1. orthorhombic zinc monoarsenide, uniaxial strain ∥ [010]: -0.8%: r²SCAN+D3(BJ) calculated band gap 0.6 eV [observed: unstrained ZnAs (Pbca): band gap 0.9 eV (diffuse reflectance)]
2. tetragonal LaRhIn5 [P4/mmm]: r²SCAN ρ_ab (phonon-limited, 300 K) 12.37 micro-ohm cm, phonon-induced electrical resistivity in the c direction at 300 K 18.81 micro-ohm cm, λ_e-ph 0.263, electronic mean free path at T = 300 K 13.63 nm
3. rhombohedral Ca2LaNbO6 [R3], under biaxial strain of +1% in the (0001) plane: r²SCAN+rVV10 strain energy E_s 2.222 meV/atom, ⟨σ_∥⟩ (tension positive) 2.493 GPa
4. orthorhombic Zr2NiSb [Amm2]: DFT-LDA average volume per atom 19 Å³ per atom
5. Ag2Zn2AlGaTe6 [P1], at 3 GPa: HSE calculated direct band gap 1.325 eV
6. Pd5Cu [P4/mmm]: HSE DOS near E_F (about ±0.2 eV) 0.942 states/eV per atom
7. Ba2NiGe [R3m]: BEEF-vdW heat of formation -0.4 eV per atom
8. orthorhombic Ba4Li3AgP4 [Imm2]: r²SCAN reciprocal of the direction-averaged inverse hole effective mass 0.350 mₑ, maximum zone-centre vibrational frequency of the computational cell 365.6 cm-1, mixing enthalpy with respect to P63/mmc BaAgP and P63/mmc BaLiP -0.163 meV/atom
9. tetragonal Cu2MnSiSe4 [I-42m]: r²SCAN heat of formation -0.5 eV per atom
10. cubic Lu3TlC [Pm-3m]: PET-OMAD-S (machine-learned potential) aggregate compressional wave velocity V_P 3.861 km s⁻¹, polycrystalline transverse sound velocity 2.365 km s⁻¹, elastic Debye temperature θ_D 281.3 K
11. SiSn [P-6m2], at 3 GPa: r²SCAN relative change in volume ΔV/V_0 -4.200 %
12. tetragonal indium monoselenide [I4/mmm]: HSE06+D3(BJ) (remark: doubtful: it includes the strain energy of another functional's geometry) heat of formation -0.6 eV per atom [observed: InSe (phase not stated): formation enthalpy -28 kcal/mol, or -0.607 eV/atom (298 K)]
13. tetragonal IrGe [P4/nmm], lattice fixed to that of NiGe: DFT-LDA DOS near E_F (about ±0.2 eV) 0.723 states/eV per atom, average v_F 4.384 10⁵ m/s
14. rhombohedral germanium selenide [R-3m], shear strain of +2.4% between the [1-100] and [11-20] directions: rVV10 softest optical mode frequency at q = 0 (negative if unstable) 51.03 cm-1
15. tetragonal IrNiCu [I4mm], pressure: 7.5 GPa: r²SCAN softest optical mode frequency at q = 0 (negative if unstable) 150.1 cm-1
16. tetragonal MnFeZn4 [P4/mmm], uniaxial strain ∥ [100]: +0.8%: GGA-PBEsol average volume per atom 13 Å³ per atom
17. monoclinic NbMoGe4 [C2/m]: r²SCAN λ_e-ph 0.271, electronic mean free path at T = 300 K 9.300 nm
18. rhombohedral Ag2SnCdCl6 [R3]: r²SCAN (remark: without LO-TO splitting) top zone-centre optical mode 244 cm-1
19. NiAs-type titanium monosulfide, uniaxial [1-100] strain of -3.6%, laterally clamped: vdW-DF2 (remark: without LO-TO splitting) top zone-centre optical mode 319 cm-1
20. tetragonal NiCo2Pt [P4/mmm]: r²SCAN+SOC DOS near E_F (about ±0.2 eV) 0.742 states/eV per atom, maximum spin magnetic moment on a single atom 2.057 μ_B, maximum magnitude of the site-projected orbital moment 0.088 μ_B
21. wurtzite-derived Zn2PN3, under biaxial strain of -1% in the (010) plane: r²SCAN (remark: without LO-TO splitting) top zone-centre optical mode 1004 cm-1
22. monoclinic ZrTiS6 [Pm]: optB88-vdW average volume per atom 20 Å³ per atom
23. orthorhombic KScHf2O6 [Imm2]: GGA-PBEsol average electron effective mass 1.60 mₑ
24. orthorhombic In3AlNSb3 [Amm2], shear strain of +1.5% between the [010] and [001] directions: DFT-LDA DOS near E_F (about ±0.2 eV) 0.245 states/eV per atom, strain energy E_s 0.434 meV/atom, shear stress τ 0.352 GPa
25. ε-tantalum nitride [P-62m], under biaxial strain of +0.8% in the (0001) plane: r²SCAN average volume per atom 11 Å³ per atom [observed: unstrained TaN (P-62m): volume 11.34 Å³/atom (diffraction)]
26. orthorhombic CdPtSn2O6 [Cmmm], pressure: 1.5 GPa: HSE (remark: doubtful) calculated band gap 0.3 eV
27. Th2NAsO [P3m1], +1.5% biaxial strain in the (0001) plane, other dimensions held: HSE calculated direct band gap 1.749 eV
28. monoclinic MgCdZnS3 [Cm]: PET-OMAD-S (machine-learned potential) softest optical mode frequency at q = 0 (negative if unstable) 62.84 cm-1, average κ_L at 300 K 9.048 W m-1 K-1, mean phonon thermal conductivity κ_ph at 300 K, excluding phonon-isotope scattering 9.294 W m-1 K-1
29. MgHg2ZnTe2S2 [Fmm2]: DFT-LDA heat of formation -0.5 eV per atom
30. LaSeO3F [P21/m]: r²SCAN+D4 heat of formation -2.6 eV per atom
31. rhombohedral Y2ScAlO6 [R-3]: r²SCAN+rVV10 average volume per atom 11 Å³ per atom
32. ilmenite-type ZnGeO3 [R-3], +3% biaxial strain in the (11-20) plane, other dimensions held: rigid-ion Morse (force field) strain energy E_s 21.08 meV/atom, ⟨σ_∥⟩ (tension positive) 10.39 GPa